Simulation summary

* Mg3ZrAu4 [Im-3m], on the lattice of Mg3ZrIr4: DFT (LDA) computed band gap 0.00 eV
* Pb2Sn2HgS5 [Cm]: TASK computed band gap 1.37 eV
* ZnPbF6 [R-3], ε = +3% along [1-100], all other strain components zero: GW (G₀W₀@r2SCAN) computed band gap 5.06 eV
* gurimite (Ba3V2O8): PBE0 computed band gap 6.16 eV; vs experimental value: band gap 3.8 eV (powder, diffuse reflectance)
* Zr4AgGa [I422]: HISS computed band gap 0.00 eV
* InAl3N4 [Amm2]: PBEsol+SOC computed band gap 1.91 eV
* Sn5SSe2Te2 [R3m], on the lattice of Ge5SSe2Te2: DFT-HSE06 computed band gap 0.00 eV
* Ag3TaSSe3 [R3m], -0.75% (0001) biaxial strain: rev-vdW-DF2 computed band gap 1.34 eV
* W3Cr5 [P4/mmm]: HISS+SOC computed band gap 0.00 eV
* ordered Cd0.5Hg0.5S [I-42d]: GLLB-SC computed band gap 1.08 eV
* Mg2Zn2S3Te [P3m1], under an applied pressure of 2 GPa: DFT (LDA) (remark: doubtful: the gap is so narrow that the bands may be crossed or inverted) computed band gap 0.02 eV
* Ni2InSn [Cmcm]: HISS computed band gap 0.00 eV
* Cs3F2I [P-3m1]: HSEsol computed band gap 4.19 eV
* VGe2 [I4/mmm], +1.8% shear strain between [001] and [110]: DFT-HSE06 computed band gap 0.00 eV
* Sr2YAgSe4 [P2/m], under an applied pressure of 2 GPa: DFT-HSE06 computed band gap 1.53 eV
* TaWSe3Te [P3m1], +1.5% shear strain between [0001] and [1-100]: HSE06+D3(BJ) computed band gap 0.00 eV
* ferruccite (NaBF4), under an applied pressure of 4.5 GPa: r2SCAN+D4 computed band gap 9.70 eV
* ordered ZnS0.5Se0.5 [I-42d], (110)-plane biaxial strain: +1%, cell clamped out of plane: DFT-HSE06 computed band gap 2.66 eV
* TaPdZn2 [P4/mmm]: DFT-HSE06 computed band gap 0.00 eV
* CsRbCaH4 [I4mm], +1.5% shear strain between [100] and [001]: DFT-PBEsol computed band gap 2.87 eV
* NbCo2Cu [Fm-3m], +1.5% biaxial strain in the (001) plane, other dimensions held: mBEEF computed band gap 0.00 eV
* cinnabar-type CdTe, (10-10)-plane biaxial strain: +2.4%, cell clamped out of plane: DFT (LDA) computed band gap 0.00 eV; vs experimental value: unstrained CdTe (phase not stated): band gap 1.5 eV (rounded value)
* SnCu [P6/mmm]: TPSS computed band gap 0.00 eV
* Ca3SeC3 [Cmmm], +1.5% uniaxial strain parallel to [010]: DFT-HSE06 computed band gap 1.02 eV